Calculated properties

Compound; Space group; System; observed; Functional; Calculated bandgap [eV]
Ta8Nb; I4/mmm, tetragonal; (110) face, 20.9 Å film; -; HSE06; 0.00
GaPbIO6; P312, trigonal; (11-20) face, 7.8 Å film; -; r²SCAN+rVV10; 2.19
Au3Ag2; I4/mmm, tetragonal; (110) face, 8.1 Å film; -; HSE06; 0.00
HfTiSi2O8; Immm; (010) surface, 9.4 Å film; -; r²SCAN+rVV10; 1.34
Rb2CuTaSe4; Fddd; (010) surface, 10.4 Å film; -; PBEsol; 1.18
InBiS2; -; film, in (100) orientation,, about 12 Å thick (on the ordered crystal's own axes); -; HSE06; 0.00
Ti2GeO6; C2/c, monoclinic; (110) face, 7.7 Å film; -; HSE06; 5.32
Pb7Ga2; P-31m, trigonal; -; -; HSE06; 0.00
HfZrSbAs; P-3m1; (11-20) surface, 7.7 Å film; -; HSE06; 0.00
HfZrCSi; -; film, in (110) orientation,, about 12 Å thick (on the ordered crystal's own axes), with Ge for the outermost Si; -; HSE06; 0.00
Sc6BiSe3; P2_1/m, monoclinic; (100) face, 10.0 Å film; -; HSE12s; 0.00
TiAuAl; P-6m2, hexagonal; (11-20) face, 8.7 Å film; -; HSE06; 0.00
FeCuAl; P4/nmm, tetragonal; (100) face, 4.4 Å film; -; PBEsol; 0.00
TaRuAu; I4mm; (110) surface, 7.0 Å film; -; N12; 0.00
Cr2TaNbC4; R-3m, rhombohedral; (11-20) face, 6.1 Å film; -; HISS; 0.00
Mg2HgZnSe4; I-42m; (100) surface, 8.9 Å film; -; HSE06; 1.84
lithia; P4_2/mnm, tetragonal; (001) face, 4.6 Å film; bulk Li2O (Fm-3m): band gap = 8.0 eV (single crystal); HSE06; 3.90
barium magnesium fluoride; Cmcm, orthorhombic; (010) face, 7.2 Å film; bulk BaMgF4 (Cmc21): optical gap = 9.5 eV (absorption onset from transmission and excitation spectra); HISS+SOC; 9.64
Ca3Mg2In3; Immm; (010) surface, 4.9 Å film; -; HSE06; 0.00
SrYO; C2/m, monoclinic; -; -; r²SCAN+D3(BJ)-ATM; 0.00
ScRu2P2; I4/mmm, tetragonal; (100) face, 7.9 Å film; -; optB86b-vdW; 0.00
Nb2MoCo; Fm-3m, cubic; (110) face, 8.8 Å film; -; HISS; 0.00
TiNb3S8; P-3m1; -; -; HSE06+D3(BJ); 0.00
In3AsSSe2; Pmn2_1, orthorhombic; (100) face, 6.2 Å film; -; HSE06; 1.94